How well do first-principles methods describe C7H3OClF2 (P-1)?

Volume
- calculated, r²SCAN+rVV10: 11.44 Å³/atom
- expt.: 12.07 Å³/atom (90 K, diffraction)